formula, symmetry, system, functional, remark, result, measured
Ge3Si2C7, "Cm, #8", -, PET-MAD-S 1.6 (machine-learned potential), -, volume 10.9 Å³/atom, -
Ag3PS4, "Pmn21, #31", -, DFT (PBEsol), -, calculated VBM–CBM gap 0.96 eV, "optical gap 2.43 eV (at room temperature, by diffuse reflectance)"
SnGeSi2O8, "C2, #5", -, MACE-MPA-0 (machine-learned potential), -, formation energy -2.30 eV atom⁻¹, -
ZrHfS4, -, isolated sheet, r2SCAN meta-GGA, -, E_vac − E_CBM 5.19 eV, -
PtTiS2Se2, "P2/m, #10", -, DFT (PBE), doubtful: it includes the strain energy of another functional's geometry, formation energy -0.70 eV atom⁻¹, -
CO2, "P43212, #96", -, DFT (PBE), -, volume 7.8 Å³/atom, "CO2 (Pa-3): volume 14.82 Å³/atom (150 K, diffraction)"
HgY, "Pm-3m, #221", -, PET-OMAD-S (machine-learned potential), -, bulk modulus K 67 GPa, -
Re2Se3Te, -, isolated sheet, DFT (PBE), doubtful, electron work function 4.29 eV, -
PtSnS4, "P2/m, #10", +1% (100) biaxial strain, DFT (PBEsol), -, calculated direct band gap 0.872 eV, -
ZnCa4O5, "I4/mmm, #139", -, r2SCAN meta-GGA, -, volume 13.1 Å³/atom, -
CoBC, "P-6m2, #187", -, RPBE, -, magnetization M 0.56 μB per atom, -
Sn2Mg5O7, "C2/m, #12", -, SevenNet-0 (machine-learned potential), -, formation energy -2.16 eV atom⁻¹, -
ScTaO4, P-4m2, at 2 GPa, PW91, -, calculated direct band gap 3.088 eV, -
ReFe2, "P63/mmc, #194", -, r2SCAN meta-GGA, -, "near-Fermi-level density of states (DOS, window half-width ≈ 0.4 eV) 1.032 states/eV per atom; DOS spin polarization near EF -18.07 %; maximum site-projected spin moment 2.446 μ_B", -
HfWO4, Pc, at 7.5 GPa, MACE-MPA-0 (machine-learned potential), -, volume 11.3 Å³/atom, -
Ga4N3Sb, "P3m1, #156", -, GFN1-xTB (tight binding), -, volume 15.9 Å³/atom, -